{"formula": "Al3GaN4", "sg": "P-43m", "case": "shear strain of +3.6% between the [001] and [110] directions", "xc": "PBEsol0", "calculated lowest direct band-gap energy E_dir [eV]": 5.116, "experiment": "Al0.75Ga0.25N (alloy, wurtzite, P63mc): band gap 5.25 eV (film, 300 K, deep-UV photoluminescence)"}
{"formula": "Ag", "sg": "Fm-3m", "xc": "GGA-PBE", "mean Fermi velocity ⟨vF⟩ [10⁵ m/s]": 13.91, "GH [GPa]": 27.66, "modulus of elasticity (Hill average) [GPa]": 75.48, "elastic stiffness coefficient c11 [GPa]": 112.5, "elastic stiffness coefficient c12 [GPa]": 82.70, "elastic stiffness coefficient c44 [GPa]": 41.84, "experiment": "shear modulus 28 GPa (single crystal), Young's modulus 82.7 GPa (fcc), C11 124 GPa (A1, single crystal, 298 K, adiabatic), C12 93.67 GPa (fcc, single crystal, 300 K), C44 44 GPa (fcc, single crystal)"}
{"formula": "MoTe2", "case": "two-dimensional (2D) nanosheet, uniaxially strained by +2.4% along a shortest lattice vector", "xc": "PBE0@PBE", "calculated lowest direct band-gap energy E_dir [eV]": 2.332}
{"formula": "Ca2CuGaSe4", "sg": "I-42m", "xc": "PET-OMat-S (machine-learned potential)", "elastic stiffness coefficient c11 [GPa]": 46.63, "elastic stiffness coefficient c12 [GPa]": 36.43, "elastic stiffness coefficient c13 [GPa]": 36.23, "elastic stiffness coefficient c33 [GPa]": 61.65, "elastic stiffness coefficient c44 [GPa]": -3.81}
{"formula": "MoSTe", "sg": "R3m", "xc": "GGA-PBE", "conduction-band effective mass [mₑ]": 0.56}
{"formula": "HfO6Sr2Ti", "sg": "Pmm2", "xc": "GGA-PBEsol", "ΔEf [eV atom⁻¹]": -3.3}
{"formula": "monoclinic HfO2", "case": "under biaxial strain of -1.5% in the (100) plane", "xc": "GGA-PBE", "remark": "doubtful", "harmonic mean of the directional hole effective masses [mₑ]": 2.418}
{"formula": "CSi", "sg": "P-6m2", "xc": "GGA-PBE", "density of states within about 0.2 eV of the Fermi energy [states/eV per atom]": 0.281, "mean Fermi velocity ⟨vF⟩ [10⁵ m/s]": 10.80, "structural energy difference relative to the R3m form [meV/atom]": 1307}
{"formula": "CoO8Sb2Zn2", "sg": "C2/c", "xc": "PBE+U", "a-axis lattice constant [Å]": 19.13, "lattice constant b [Å]": 5.935, "lattice constant c [Å]": 5.360, "conventional unit cell angle β [°]": 90.00}
{"formula": "D022-ordered CrNi3", "case": "at 6 GPa", "xc": "GGA-PBEsol", "density of states within about 0.2 eV of the Fermi energy [states/eV per atom]": 0.926, "mean Fermi velocity ⟨vF⟩ [10⁵ m/s]": 2.523, "spin polarization ratio near the Fermi energy [%]": 32.79, "highest spin moment of any atom [μ_B]": 1.128}
{"formula": "KLiO6Ta2", "sg": "Cmmm", "xc": "GGA-PBE", "conduction-band effective mass [mₑ]": 0.41}
{"formula": "CaGeO6V2", "sg": "Cc", "xc": "PBE+U", "ΔEf [eV atom⁻¹]": -2.6}
{"formula": "Rb2MnF4", "sg": "I4/mmm", "case": "+1.5% biaxial strain in the (001) plane, other dimensions held", "xc": "GGA-PBEsol", "nearest-neighbor distance averaged over all atoms [Å]": 2.302, "shortest Mn–neighbor distance in the first coordination shell [Å]": 2.079, "first-shell Mn bond distance (max.) [Å]": 2.138}
{"formula": "GeSiO4", "sg": "I-4", "case": "-2.4% biaxial strain in the (110) plane", "xc": "r²SCAN", "calculated lowest direct band-gap energy E_dir [eV]": 5.660}
{"formula": "GePt4V", "sg": "P-6m2", "case": "under biaxial strain of +2.4% in the (0001) plane", "xc": "r²SCAN", "spin polarization ratio near the Fermi energy [%]": 42.93, "highest spin moment of any atom [μ_B]": 1.717, "strain energy Es [meV/atom]": 20.40, "⟨σ∥⟩ (tension positive) [GPa]": 8.732}
{"formula": "NiSi2Zr", "sg": "Pmn2_1", "case": "under biaxial strain of -0.75% in the (100) plane", "xc": "GGA-PBEsol", "V/N [Å³ per atom]": 14}